Computed values

formula  space group  case  method  remark  result  observed
CoPt7  #139  -  PET-OMat-S (machine-learned potential)  -  elastic constant C44 84.11 GPa; Poisson's ratio (Hill average) 0.364; longitudinal speed of sound in a polycrystal 3.984 km/s; transverse speed of sound in a polycrystal 1.844 km/s; elastic Debye temperature 250.0 K  -
ScNbCoSi2  #12  -  DFT (r2SCAN)  -  density of states within about 0.2 eV of the Fermi level 0.627 states/eV per atom  -
MnCoSn  #63  -  DFT (r2SCAN)  -  volume 15.0 Å³/atom  -
Fe2Ru9Pd  #123  -  DFT-PBEsol  -  net moment 0.10 μB/atom  -
La3Pd4Cu4  Immm  -  BEEF-vdW  -  density of states within about 0.4 eV of the Fermi level 0.464 states/eV per atom  -
Sn2GeSiO8  I-4  -  rigid-ion Morse (force field)  without LO-TO splitting  top optical phonon 884 cm-1  -
α-CF4  C2/c  at 0.5 GPa  r2SCAN+D3(BJ)  doubtful: two programs disagree under rVV10  volume 12.0 Å³/atom  CF4 (C2/c) at ambient pressure: volume = 13.28 Å³/atom (diffraction)
Hg3Zn5S6Te2  #156  +1% axial strain along [0001] at fixed cross-section  DFT (r2SCAN)  -  energy relative to the unstrained cell 0.880 meV/atom; uniaxial stress, positive in tension 1.149 GPa  -
HgZnSe2  P63mc  -  DFT (LDA)  -  volume 24.6 Å³/atom  -
RbK4CuAs2  #166  lattice fixed to that of RbK4CuSb2  hybrid DFT (HSE06)  -  mean distance to the nearest neighbour 3.146 Å; mean distance from the As site to its first shell of neighbours 2.369 Å  -
CoAu3Sn4  P-3m1  -  DFT (r2SCAN)  -  density of states within about 0.2 eV of the Fermi level 0.405 states/eV per atom  -
Zn2SiSe4  #122  -  DFT (r2SCAN)  -  hole mass (harmonic mean over directions) 1.269 m_e  -
pentavanadium octasulfide  #12  ε_biax = +0.5% in the (100) plane  MACE-MPA-0 (machine-learned potential)  -  energy relative to the unstrained cell 0.366 meV/atom; mean in-plane stress, positive in tension 0.694 GPa  -
gamma-titanium monoaluminide  -  uniaxially strained by -0.5% along [001]  hybrid DFT (HSE06)  -  density of states within about 0.2 eV of the Fermi level 0.554 states/eV per atom; mean Fermi velocity 5.436 10⁵ m/s; energy relative to the unstrained cell 0.237 meV/atom; uniaxial stress, positive in tension -0.882 GPa  -
Ga2PAs  #8  ε_biax = +2% in the (010) plane  DFT-PBEsol  -  energy relative to the unstrained cell 8.690 meV/atom; mean in-plane stress, positive in tension 3.183 GPa  -
YTaN2O  Fmmm  -  hybrid DFT (HSE06)  -  density 8.570 g/cm³; mean distance to the nearest neighbour 2.100 Å; lattice constant a 7.693 Å; lattice constant b 7.768 Å; lattice constant c 8.142 Å; mean distance from the Y site to its 8 nearest neighbours 2.578 Å  -